First-principles data

r²SCAN gives ordered Sn₀.₅Ge₀.₅Te (R3̄m, #166) a mean atomic volume of 29.4 Å³/atom.
LDA predicts that Zn₃Hg₂SeTe₄ (Imm2, #44) has a mean atomic volume of 28.5 Å³/atom.
r²SCAN+rVV10 gives SnGeO4 (Cmmm) a lowest zone-center optical phonon frequency (negative if imaginary) of 125.0 cm^-1.
GGA-PBE predicts that tantalum niobium nitride (TaNb₂N₃) (P3̄m1, #164) (at p = 5 GPa) has a N(E) within ~0.2 eV of EF of 0.447 states/eV per atom.
LDA gives iron oxide (FeO) (Fm3̄m, #225) ((111) biaxial strain, ε = +0.8%) a N(E) within ~0.2 eV of EF of 0.580 states/eV per atom, an avg. Fermi velocity vF of 3.308 10⁵ m/s, a spin polarisation of the electronic states near the Fermi level of -98.11 %, a maximum local spin moment of 3.678 Bohr magnetons, an energy relative to the unstrained structure of 0.703 meV per atom and an avg. in-plane stress (+ = tension) of 1.470 GPa. Measurements on FeO (Fm-3m) find an ordered moment of 4.03 μB (for Fe, for the composition Fe₀.₉₉O, at 8 K, by neutron diffraction, on a powder).
GGA-PBE predicts that kotoite-type Mg₃B₂O₆ has an a of 4.537 Å, a cell length b of 5.448 Å, a unit-cell edge length c of 8.496 Å, a crystal density of 3.013 g/cc and a mean nearest-neighbor separation of 1.579 Å. Experiment gives it a = 4.497, b = 5.398, c = 8.416 Å (diffraction, on the paper's own axes) and a density of 3.1 g/cm³ (kotoite, measured specific gravity).
GGA-PBE gives yttrium tantalum oxide (Y₃TaO₇) (Cmcm, #63) a calculated minimum direct band gap of 3.586 eV.
GGA-PBE gives MgZn3O4 (Cm) (-0.5% uniaxial strain along [001]) a me* of 0.21 m_e.
GGA-PBEsol gives ruthenium molybdenum silicide (RuMoSi₄) (P4/mmm, #123) a heat of formation of -0.28 eV per atom.
GGA-PBE gives silver cadmium nickel selenide (Ag₃CdNiSe₄) (P4̄3m, #215) ((110)-layered antiferromagnetic order) a mean atomic volume of 25.3 Å³/atom.
GGA-PBEsol gives In₂GaAsSb₂ (Imm2, #44) a lowest zone-center optical phonon frequency (negative if imaginary) of 39.28 cm^-1.
LDA gives Y3TiO6 (P-62m) (+2.25% biaxial strain in the (0001) plane) a total magnetic moment per atom of 0.07 Bohr magnetons per atom.
PBE+D3(BJ) predicts that MoWS₃Se (P3m1, #156) (under uniaxial strain of -4.5% in the [0001] direction) (remark: doubtful) has an average ε∞ of 13.93 and an orientationally averaged refractive index in the long-wavelength limit of 3.732.
GGA-PBEsol predicts that Zn₄Te₂SSe (Amm2, #38) (at p = 2 GPa) has a calculated minimum direct band gap of 0.889 eV.
PET-MAD-S 1.6 (machine-learned potential) gives La2Au2GeSn (P3m1) a compression modulus of 67 GPa.
CHGNet 0.3.0 (machine-learned potential) gives ZnB₂CSi (Pmn2₁, #31) (under uniaxial strain of +2.4% in the [100] direction) (remark: doubtful: it relaxed to a cell whose proportions differ from the given one's by over 8%) a mean atomic volume of 13.2 Å³/atom.
GGA-PBE predicts that gallium vanadium oxide (GaVO₄) (Cmmm, #65) has a heat of formation of -2.06 eV per atom.
GGA-PBEsol gives AgTlI2 (I4/mcm) (+1% biaxial strain in the (001) plane) (remark: doubtful) an average ε∞ of 7.180 and an orientationally averaged refractive index in the long-wavelength limit of 2.679.
PET-MAD-S 1.6 (machine-learned potential) gives Sb3AsSe3 (R3m) (on the lattice of Tl3AsSe3) a lowest zone-center optical phonon frequency (negative if imaginary) of 41.63 cm^-1.
PET-OMat-S (machine-learned potential) predicts that rock-salt NaF (Fm-3m) has a mean atomic volume of 12.9 Å³/atom. In experiments on NaF (Fm-3m), the volume is 12.49 Å³/atom (341 K, diffraction).
GGA-PBE predicts that wurtzite InP has a crystal density of 4.589 g/cc, a mean nearest-neighbor separation of 2.576 Å, an a of 4.203 Å, a unit-cell edge length c of 6.896 Å and a shortest interatomic distance involving In of 2.576 Å. In experiments on InP (F-43m), the density is 4.79 g/cm³ (300 K). In experiments on InP (P63mc), a = 4.142, c = 6.801 Å (nanostructure, X-ray diffraction).
GGA-PBEsol predicts that GeSi₄C (P3m1, #156) ((0001) biaxial strain, ε = -1%) has a calculated bandgap energy of 0.00 eV.
PET-OMat-S (machine-learned potential) predicts that cesium aluminum oxide (CsAlO₂) (Fd3̄m, #227) ((001) biaxial strain, ε = -1%) has a mean atomic volume of 17.1 Å³/atom. As measured, unstrained CsAlO2 (Fd-3m) has a volume of 16.60 Å³/atom (diffraction).
MACE-MPA-0 (machine-learned potential) gives beryllium yttrium niobium silicide (Be₂YNbSi₂) (P3̄m1, #164) ((0001) biaxial strain, ε = -2%) an energy relative to the unstrained structure of 10.95 meV per atom and an avg. in-plane stress (+ = tension) of -6.022 GPa.
SCAN gives Sn2GeC (P-4m2) a N(E) within ~0.2 eV of EF of 0.153 states/eV per atom and an avg. Fermi velocity vF of 4.071 10⁵ m/s.
AM05 predicts that copper indium aluminum oxide (Cu₂InAlO₄) (C2/m, #12) (under biaxial strain of +1% in the (001) plane, other dimensions fixed) has a calculated minimum direct band gap of 1.085 eV.
r²SCAN+D3(BJ) gives MoTiSe₂Te₂ (P3m1, #156) a mean atomic volume of 23.8 Å³/atom.
GGA-PBE gives calcium zinc oxide (CaZn₅O₆) (P31m, #157) a me* of 0.21 m_e.
r²SCAN predicts that GaLiSiO₄ (C2/m, #12) (at p = 8 GPa) has a me* of 0.43 m_e.
r²SCAN gives α-NaFeO2-type BiKS₂ (remark: without LO-TO splitting) a highest-frequency Γ mode without LO–TO splitting of 254 cm^-1.
GGA-PBE gives HfTaCSn (Pmm2, #25) (in the GeTaCSn lattice) a N(E) within ~0.2 eV of EF of 0.953 states/eV per atom and an avg. Fermi velocity vF of 2.579 10⁵ m/s.
GGA-PBE predicts that tantalum nitride (TaN) (P6̄m2, #187) (in the WN lattice) has a N(E) within ~0.2 eV of EF of 0.031 states/eV per atom, a VRH shear modulus G of 280.3 GPa, an E_Hill of 689.0 GPa, a stiffness matrix element C11 of 782.1 GPa, a stiffness matrix element C12 of 272.3 GPa and a stiffness matrix element C13 of 201.1 GPa. In experiments on unstrained TaN (ε, P-62m), the Young's modulus is 575.65 GPa (293 K).